First-principles data

Compound	Space group	Case	experimental value	Method	Remark	Result
Ga₈P₃NAs₄	R3m, no. 160	+1.5% equibiaxial strain in (0001), other strain components zero	-	PBEsol	-	strain energy per atom 5.392 meV per atom; average in-plane normal stress (+ tensile, − compressive) 2.769 GPa
ordered W₀.₅Mo₀.₅Se₂	-	ultrathin sheet, ΔL/L0 = +1.5% along the in-plane direction orthogonal to a shortest lattice vector, other dimensions clamped	-	PBE	-	calculated band-gap energy 1.51 eV
ordered Si₀.₅Ge₀.₅	Pmma, no. 51	-2.4% uniaxial deformation along [001], cell otherwise fixed	Si0.5Ge0.5 (diamond-type random alloy, Fd-3m): highest zone-centre phonon = 490 cm⁻¹ (film, 300 K, Raman scattering)	PBEsol	without LO-TO splitting	highest-frequency Γ mode without LO–TO splitting 495 cm-1
V₃BiSb	R-3m, no. 166	(0001) plane strained biaxially by -0.5%	-	PBEsol	-	mean atomic volume 17.6 Å3/atom
LaB2C2	P4/mbm	+2% biaxial strain in the (001) plane, other dimensions held	-	PBE	-	density of states N(E) averaged over approximately EF ± 0.2 eV 0.212 states/eV per atom; strain energy per atom 16.23 meV per atom; average in-plane normal stress (+ tensile, − compressive) 10.86 GPa
YScSi₂O₇	C2, no. 5	(001) plane strained biaxially by -0.75%	-	PBE	-	me* 2.07 m₀
Ga2Al2PAs3	Cm	-	-	PBE+D4	-	calculated min. direct gap 1.061 eV
MgZn3S3Se	R3m	+1% uniaxial strain along [1-100]	-	PBEsol	-	mean ε_trans -0.305 %